Computed values

When FeNi₂Ga in P4/mmm (under an applied pressure of 7.5 GPa) is calculated with HSEsol, the computed bandgap energy is 0.00 eV.
We ran EV93 on AgNCO in Cmcm (under an applied pressure of 6 GPa) and found that its computed bandgap energy is 1.73 eV. Measurements on AgNCO (Cmcm) at ambient pressure find an optical gap of 4.0 eV (optical).
We ran hybrid DFT (HSE06) on Zr₂Pd₂InP in I4̄2d ((100)-plane biaxial strain: +0.75%) and found that its computed bandgap energy is 0.65 eV.
When Co₄PdCu in P6̄ (uniaxially strained by +1.6% along [112̄0], zero transverse strain) is calculated with hybrid DFT (HSE06), the computed bandgap energy is 0.00 eV.
When La₂AsPO₈ in I4̄ (uniaxially strained by +2% along [100], zero transverse strain) is calculated with hybrid DFT (HSE06), the computed bandgap energy is 6.34 eV.
When C₄₆H₂₆Br₆N₈O₁₂ in P1̄ (under an applied pressure of 2 GPa) is calculated with DD-r2SCANH, the computed bandgap energy is 3.06 eV.
When LaAuO₂ in Pnnm ((010)-plane biaxial strain: +0.5%) is calculated with MN12-SX, the computed bandgap energy is 3.49 eV.
We ran evGW0@PBEsol on AuCl₃ in P2₁/c (under an applied pressure of 4 GPa) and found that its computed bandgap energy is 2.80 eV.
When Hg₂Zn₅S₅Se₂ in R3m ((0001)-plane biaxial strain: -0.8%) is calculated with hybrid DFT (HSE06), the computed bandgap energy is 1.71 eV.
We ran LDA+U on GdI₃O₉ in P2₁/c and found that its computed bandgap energy is 2.98 eV.
When C₅H₄N₂O₃S₂ in P1̄ (under an applied pressure of 1 GPa) is calculated with HSE06+D3(BJ), the computed bandgap energy is 2.98 eV.
When ordered Hf₀.₂₅Zr₀.₇₅Sb₀.₅P₀.₅ in P3m1 ((101̄0) biaxial strain, ε∥ = -1.5%, ε⊥ = 0) is calculated with HSE12s+SOC, the computed bandgap energy is 0.00 eV.
When ordered PbS₀.₇₅Te₀.₂₅ in C2/m is calculated with hybrid DFT (HSE06), the computed bandgap energy is 0.97 eV.
We ran LDA (VWN) on TaWN₂ in P6̄m2 ((0001)-plane biaxial strain: -1.2%) and found that its computed bandgap energy is 0.00 eV.
When C₁₈H₁₂N₆NiS₄ in P1̄ (under an applied pressure of 4 GPa) is calculated with HISS, the computed bandgap energy is 2.18 eV.
When Co₆PtGe₄ in P3m1 is calculated with PBEsol+DMFT, the computed bandgap energy is 0.00 eV.
We ran SOGGA on Ni₂FeCo in I4̄m2 and found that its computed bandgap energy is 0.00 eV.
We ran HSEsol on RhBiSe in P213 (at 3 GPa) and found that its computed bandgap energy is 0.70 eV.
When Mo₃Co₂NiSi₃ in P3m1 (uniaxial strain ε = +2% along [11̄00]) is calculated with DFT (r2SCAN), the computed bandgap energy is 0.00 eV.
We ran BEEF-vdW on GaAl6Sb4As3 in R3m and found that its computed bandgap energy is 0.36 eV.
When Sc₃Au₂Zn₂Sn₂ in Cm is calculated with hybrid DFT (HSE06), the computed bandgap energy is 0.00 eV.
When ordered In₀.₅Ga₀.₅Se in P4/mmm is calculated with HISS, the computed bandgap energy is 0.00 eV.
When Li2SrGeSe4 in I-42m is calculated with DFT (r2SCAN), the computed bandgap energy is 1.68 eV.
We ran DFT (LDA) on Sn₂PtS₃Se₃ in P3m1 (under an applied pressure of 4.5 GPa) and found that its computed bandgap energy is 0.00 eV.
We ran mBEEF on Mo₃Si₅C₈ in P3m1 and found that its computed bandgap energy is 0.00 eV.
We ran DFT (r2SCAN) on Mo₄V in I4/m and found that its computed bandgap energy is 0.00 eV.
When B₅Al₃N₄As₄ in R3m is calculated with DFT (r2SCAN), the computed bandgap energy is 0.00 eV.
We ran PBE0@PBE on ordered ZnS₀.₅Se₀.₅ in Cm and found that its computed bandgap energy is 3.53 eV.
We ran hybrid DFT (HSE06) on La₂Hf₂O₇ in P2₁ and found that its computed bandgap energy is 5.87 eV. As measured, La2Hf2O7 (amorphous) has an optical gap of 5.18 eV (film, indirect, as-grown, transmittance Tauc plot).
When VMoPt₁₄ in Imm2 is calculated with hybrid DFT (HSE06), the computed bandgap energy is 0.00 eV.
When Ba6Zn2AgIn3 in Immm is calculated with r2SCAN+SOC, the computed bandgap energy is 0.00 eV.
We ran hybrid DFT (HSE06) on Rb2Cd2SbBi in P4mm and found that its computed bandgap energy is 0.00 eV.